DFT results

HSE gives SrCd6Ag4 (space group P-6m2) a density of states within about 0.4 eV of the Fermi energy of 0.367 states/eV per atom. r²SCAN gives hexagonal Sr3PdAl3Ge2 (space group P-62m) a crystal density of 4.764 g cm⁻³, a mean nearest-neighbour (NN) spacing of 2.908 Å, an a-axis length of 7.222 Å, a c of 4.595 Å and an average distance from Sr to its 15 nearest neighbors of 3.433 Å. r²SCAN gives orthorhombic Ca2ZnO3 (010) (space group Immm) (14.0 Å thick) a surface energy σ of 0.69 J m-2. PET-OMAD-S (machine-learned potential) gives monoclinic InGa2Al2Sb5 (space group Cm) a lowest q = 0 optical phonon frequency ν_opt (minus sign if imaginary) of 40.43 cm⁻¹. r²SCAN predicts that a Pt-on-Ir substitution (PtIr) in cubic Ir3Sn7 (space group Im-3m) (1 of 12 replaced) has a density of states within about 0.4 eV of the Fermi energy of 0.301 states/eV per atom. TASK predicts that tetragonal Ga5NP4 (space group I-4) has a hole effective mass mh* harmonically averaged over directions of 0.314 m0. r2SCAN+D3(BJ) gives monoclinic Hf2PtSe4S2 (space group Cm) a formation energy of -1.24 eV per atom. AM05 gives a neutral missing O atom (VO) (site 3 of 4) in monoclinic ScCu4Ga3O8 (space group P2/m) (32-atom supercell, referenced to the pure elements) (remark: doubtful: it includes the strain energy of another functional's geometry) a formation energy of 4.89 eV. r²SCAN gives a neutral missing Zn atom (VZn) in tetragonal MgCd2ZnSe4 (space group P-42m) (32-atom supercell, referenced to the pure elements) a formation energy of 4.14 eV. TM predicts that a (111) film of Ir3Rh (about 9 Å thick, with Zr for the outermost Rh) has an electron work function of 4.69 eV. r2SCAN+rVV10 gives Nb substituting for V in Sr3V2O8 (space group R-3m) (1 in 4) a theoretical largest eigenvalue gap in the neighborhood of the Fermi level of 4.109 eV and a theoretical gap between the highest occupied and lowest unoccupied levels of 4.109 eV. When undoped Sr3V2O8 (R-3m) is measured, the optical gap is 3.75 eV (powder, diffuse reflectance edge). r²SCAN predicts that cubic Rb2AgNiF6 (space group Fm-3m) has a density of states within about 0.2 eV of the Fermi energy of 0.155 states/eV per atom, a spin polarisation near the Fermi level of 99.99 % and a maximum local spin moment of 1.349 Bohr magnetons. r²SCAN gives tetragonal IrPt8 (001) (space group I4/mmm) (3.9 Å thick) an electron work function of 5.79 eV. GGA-PBEsol predicts that the (11-20) surface of Hf2CSe (space group R3m) (5.1 Å film) has an electron work function of 3.74 eV. LDA predicts that cubic CuTeSe (001) (space group P213) (9.4 Å thick) has an electron work function of 5.24 eV. r2SCAN+rVV10 gives monoclinic La3YTe4O4 (space group C2) a density of states within about 0.4 eV of the Fermi energy of 0.180 states/eV per atom.